Within r2SCAN, cubic LaZn₁₃ (Fm3̄c) is found to have a formation energy of -0.2 eV per atom. In experiments on LaZn13 (Fm-3c), the formation enthalpy is -277 kJ/mol (give or take 0.023, at 298 K, by solution calorimetry in tin).
Tl2ZnSiTe4 (I-42m) was studied in r2SCAN, where its formation energy equals -0.4 eV per atom.
orthorhombic Be₂HfO₄ (C222) was studied in r2SCAN, where its formation energy equals -3.0 eV per atom.
Within r2SCAN, rhombohedral Tl₆UO₁₂ (R3̄) is found to have a formation energy of -1.3 eV per atom.
La2AsBr2 (R-3m) was studied in vdW-DF3-opt2, where its formation energy equals -1.8 eV per atom.
rhombohedral NiCu₃Ga₄Al₄ (R3m) was studied in r2SCAN, where its formation energy equals -0.2 eV per atom.
rhombohedral Ca₂In₂Te₃ (R3̄m) was studied in r2SCAN, where its formation energy equals -1.2 eV per atom.
Within LDA, MgPdS2 (C2/m) is found to have a formation energy of -0.9 eV per atom.
Within r²SCAN+U, cubic Pb₃Cu₂O₄ (Im3̄m) is found to have a formation energy of -1.0 eV per atom.
Within r2SCAN, rhombohedral Li₄IrGa₂ (R3̄m) is found to have a formation energy of -0.4 eV per atom.
monoclinic ordered ZnSb₁.₅As₀.₅ (P2₁/c) was studied in r2SCAN, where its formation energy equals -0.1 eV per atom.
Within r²SCAN+rVV10, trigonal KTlSe (P3m1) is found to have a formation energy of -0.8 eV per atom.